DFT results

GeRhF6 (space group R-3); PET-OMat-S (machine-learned potential); volume: 13.1 Å3/atom
tetragonal Zr5Ni4Al (space group P4/m), uniaxial strain ε = -1.6% along [110]; GGA-PBEsol; density of states within about 0.2 eV of the Fermi energy: 0.717 states/eV per atom; total energy per atom referenced to zero strain: 1.654 meV/atom; longitudinal stress in uniaxial tension (+) or compression (−): -1.819 GPa
α-PbO2-type tin dioxide (space group Pbcn), biaxial ε_∥ = -3%, (100) plane; rigid-ion Morse (force field); volume: 11.5 Å3/atom; vs measured: unstrained SnO2 (P42/mnm): volume = 11.91 Å³/atom (diffraction)
hexagonal In3AuAl3Ge2 (space group P-62m), biaxial ε_∥ = +1.2%, (10-10) plane; HSE; calculated band gap: 0.00 eV